WZ GaAs was studied in r2SCAN meta-GGA, where its Voigt–Reuss–Hill shear modulus equals 47.16 GPa, its E_VRH equals 116.2 GPa and its ΔE relative to the ZB phase equals 12.51 meV/atom. Experiment gives GaAs (F-43m) a shear modulus of 48.7 GPa and a Young's modulus of 119 GPa (single crystal). Cu2O (Pn-3m) was studied in DFT (PBE), where its Voigt–Reuss–Hill shear modulus equals 7.48 GPa, its E_VRH equals 21.96 GPa, its C11 equals 124.5 GPa, its C12 equals 106.1 GPa and its C44 equals 6.51 GPa. In the lab, it shows a shear modulus of 10.35 GPa (cuprite), a Young's modulus of 30.12 GPa, a C11 of 126.1 GPa (cuprite, 293 K), a C12 of 105 GPa (cuprite, simple cubic, quoted earlier experiment) and a C44 of 13.6 GPa (cuprite, 293 K). Within PET-OMAD-S (machine-learned potential), HInO2 (Pmn21) is found to have a Voigt–Reuss–Hill shear modulus of 67.11 GPa, an E_VRH of 171.8 GPa, a Hill-averaged Poisson ratio of 0.280, a polycrystalline longitudinal sound velocity of 5.962 km s⁻¹, a vt (polycrystal) of 3.297 km s⁻¹ and a ΘD (elastic) of 508.6 K. Within MACE-MPA-0 (machine-learned potential), Nb3Ta3Si4 (Amm2) is found to have a Voigt–Reuss–Hill shear modulus of 127.5 GPa, an E_VRH of 323.3 GPa, a Hill-averaged Poisson ratio of 0.269, a polycrystalline longitudinal sound velocity of 6.332 km s⁻¹, a vt (polycrystal) of 3.562 km s⁻¹ and a ΘD (elastic) of 473.9 K. NiMg2 (I4/mcm) was studied in DFT-LDA, where its Voigt–Reuss–Hill shear modulus equals 34.11 GPa, its E_VRH equals 88.39 GPa, its energy relative to the P6222 phase equals 2.88 meV/atom, its Hill-averaged Poisson ratio equals 0.296, its polycrystalline longitudinal sound velocity equals 5.642 km s⁻¹ and its vt (polycrystal) equals 3.040 km s⁻¹. Within DFT (PBEsol), Ge3SSe2 (Immm) is found to have a Voigt–Reuss–Hill shear modulus of 50.29 GPa, an E_VRH of 121.0 GPa, a Hill-averaged Poisson ratio of 0.203, a polycrystalline longitudinal sound velocity of 4.970 km s⁻¹, a vt (polycrystal) of 3.034 km s⁻¹ and a ΘD (elastic) of 363.5 K. Within MACE-MPA-0 (machine-learned potential), SnSiGe2 (P-4m2) is found to have a Voigt–Reuss–Hill shear modulus of 23.17 GPa, an E_VRH of 61.20 GPa, a C11 of 88.88 GPa, a C12 of 34.76 GPa, a C13 of 46.03 GPa and a C33 of 80.36 GPa. SnSi5Ge6 (P-4m2) was studied in PET-OMAD-S (machine-learned potential), where its Voigt–Reuss–Hill shear modulus equals 38.44 GPa, its E_VRH equals 97.55 GPa, its C11 equals 130.2 GPa, its C12 equals 30.62 GPa, its C13 equals 50.97 GPa and its C33 equals 107.5 GPa. Within MACE-MPA-0 (machine-learned potential), Ga5AlAs6 (C222) is found to have a Voigt–Reuss–Hill shear modulus of 33.61 GPa and an E_VRH of 86.49 GPa. PbCa3F8 (Cmmm) was studied in PET-MAD-S 1.6 (machine-learned potential), where its Voigt–Reuss–Hill shear modulus equals 35.37 GPa and its E_VRH equals 92.59 GPa. Within DFT (PBEsol), MoZrN2 (P-3m1) is found to have a Voigt–Reuss–Hill shear modulus of 192.6 GPa, an E_VRH of 477.1 GPa, a C11 of 478.2 GPa, a C12 of 180.7 GPa, a C13 of 186.3 GPa and a C33 of 713.7 GPa. Within PET-OMat-S (machine-learned potential), AlGaNP (P3m1) is found to have a Voigt–Reuss–Hill shear modulus of 60.64 GPa, an E_VRH of 153.9 GPa, a C11 of 193.0 GPa, a C12 of 65.68 GPa, a C13 of 63.66 GPa and a C33 of 230.7 GPa. anti-Ruddlesden-Popper Ca4Sb2O (I4/mmm) (on the lattice of Ca4Bi2O) was studied in r2SCAN+rVV10, where its Voigt–Reuss–Hill shear modulus equals 35.62 GPa, its E_VRH equals 85.68 GPa, its C11 equals 103.0 GPa, its C12 equals 21.31 GPa and its C13 equals 24.86 GPa. Ni3CoHf2Si4 (C222) was studied in PET-OMat-S (machine-learned potential), where its Voigt–Reuss–Hill shear modulus equals 73.97 GPa and its E_VRH equals 194.8 GPa. Within r2SCAN+D3(BJ), GeSSe (P3m1) is found to have a Voigt–Reuss–Hill shear modulus of 25.07 GPa, an E_VRH of 62.29 GPa, a C11 of 152.7 GPa, a C12 of 44.25 GPa and a C13 of 11.09 GPa. Al10CuMo (R-3) was studied in EAM (force field), where its Voigt–Reuss–Hill shear modulus equals 26.25 GPa, its E_VRH equals 70.77 GPa, its C11 equals 125.9 GPa, its C12 equals 65.71 GPa, its C13 equals 51.73 GPa and its C33 equals 111.2 GPa. Within PET-MAD-S 1.6 (machine-learned potential), Nb4CN3 (Pmm2) is found to have a Voigt–Reuss–Hill shear modulus of 185.6 GPa, an E_VRH of 452.1 GPa, a Hill-averaged Poisson ratio of 0.218, a polycrystalline longitudinal sound velocity of 7.955 km s⁻¹, a vt (polycrystal) of 4.775 km s⁻¹ and a ΘD (elastic) of 710.2 K. Within PET-MAD-S 1.6+D3(BJ) (machine-learned potential), cubic CaTiO3 (Pm-3m) is found to have a Voigt–Reuss–Hill shear modulus of 116.4 GPa, an E_VRH of 290.7 GPa, a C11 of 373.8 GPa, a C12 of 102.0 GPa and a C44 of 105.0 GPa. Experimentally, CaTiO3 (perovskite, Pnma) has a shear modulus of 104 GPa. Ti2ZnMgO6 (Cm) was studied in rigid-ion Morse (force field) (remark: doubtful: it relaxed to a cell whose proportions differ from the given one's by over 8%), where its Voigt–Reuss–Hill shear modulus equals 53.87 GPa, its E_VRH equals 136.4 GPa, its Hill-averaged Poisson ratio equals 0.266, its polycrystalline longitudinal sound velocity equals 6.422 km s⁻¹, its vt (polycrystal) equals 3.624 km s⁻¹ and its ΘD (elastic) equals 533.4 K. Within PET-MAD-S 1.6 (machine-learned potential), TiZrSi2 (Cmmm) is found to have a Voigt–Reuss–Hill shear modulus of 40.62 GPa, an E_VRH of 108.9 GPa, a Hill-averaged Poisson ratio of 0.340, a polycrystalline longitudinal sound velocity of 5.803 km s⁻¹, a vt (polycrystal) of 2.857 km s⁻¹ and a ΘD (elastic) of 376.8 K. Within MACE-MPA-0 (machine-learned potential), Zr3C (R-3c) is found to have a Voigt–Reuss–Hill shear modulus of 42.60 GPa, an E_VRH of 114.5 GPa, a C11 of 175.3 GPa, a C12 of 92.06 GPa, a C13 of 91.47 GPa and a C33 of 202.7 GPa. HfEuO2S (P4/mmm) was studied in MACE-MPA-0 (machine-learned potential), where its Voigt–Reuss–Hill shear modulus equals 51.75 GPa, its E_VRH equals 132.4 GPa, its C11 equals 275.5 GPa, its C12 equals 93.19 GPa, its C13 equals 35.85 GPa and its C33 equals 117.8 GPa. Ca3BiPAs2 (P-6m2) was studied in MACE-MPA-0 (machine-learned potential), where its Voigt–Reuss–Hill shear modulus equals 10.89 GPa, its E_VRH equals 29.70 GPa, its C11 equals 50.61 GPa, its C12 equals 42.00 GPa, its C13 equals 12.25 GPa and its C33 equals 91.63 GPa. Sn3Fe13 (Pm-3m) was studied in SevenNet-0 (machine-learned potential), where its Voigt–Reuss–Hill shear modulus equals 18.73 GPa, its E_VRH equals 53.25 GPa, its C11 equals 118.8 GPa, its C12 equals 111.2 GPa, its C44 equals 45.84 GPa and its Hill-averaged Poisson ratio equals 0.422. InCuAgPt (Pmmm) was studied in SevenNet-l3i5 (machine-learned potential), where its Voigt–Reuss–Hill shear modulus equals 27.14 GPa, its E_VRH equals 75.95 GPa, its Hill-averaged Poisson ratio equals 0.400, its polycrystalline longitudinal sound velocity equals 3.668 km s⁻¹, its vt (polycrystal) equals 1.500 km s⁻¹ and its ΘD (elastic) equals 198.3 K. Within PET-OMat-S (machine-learned potential), Ni2Pd2Fe3Mn (P4mm) is found to have a Voigt–Reuss–Hill shear modulus of 72.34 GPa, an E_VRH of 178.2 GPa, a C11 of 224.6 GPa, a C12 of 12.77 GPa, a C13 of 86.06 GPa and a C33 of 182.7 GPa. Within PET-OMAD-S (machine-learned potential), Sn2Ge3SiN8 (Cm) is found to have a Voigt–Reuss–Hill shear modulus of 141.6 GPa and an E_VRH of 346.9 GPa. Within PET-OMat-S (machine-learned potential), CuAgCo2 (P2/m) is found to have a Voigt–Reuss–Hill shear modulus of 55.45 GPa, an E_VRH of 147.7 GPa, a Hill-averaged Poisson ratio of 0.331, a polycrystalline longitudinal sound velocity of 4.865 km s⁻¹, a vt (polycrystal) of 2.443 km s⁻¹ and a ΘD (elastic) of 347.6 K. Ni2GeSi (Pmn21) was studied in PET-OMat-S (machine-learned potential), where its Voigt–Reuss–Hill shear modulus equals 57.07 GPa and its E_VRH equals 151.8 GPa. Within DFT (PBEsol), Ga2AlN3 (P63mc) is found to have a Voigt–Reuss–Hill shear modulus of 110.4 GPa, an E_VRH of 278.2 GPa, a C11 of 355.4 GPa, a C12 of 131.0 GPa and a C13 of 96.34 GPa. hexagonal AlYO3 (P63/mmc) was studied in DFT (PBE), where its Voigt–Reuss–Hill shear modulus equals 83.76 GPa, its E_VRH equals 216.1 GPa and its energy relative to the R-3c phase equals 46.60 meV/atom. VScBa2N4 (P4mm) was studied in PET-OMAD-S (machine-learned potential), where its Voigt–Reuss–Hill shear modulus equals 40.89 GPa, its E_VRH equals 108.3 GPa, its C11 equals 162.4 GPa, its C12 equals 131.8 GPa, its C13 equals 63.20 GPa and its C33 equals 122.7 GPa.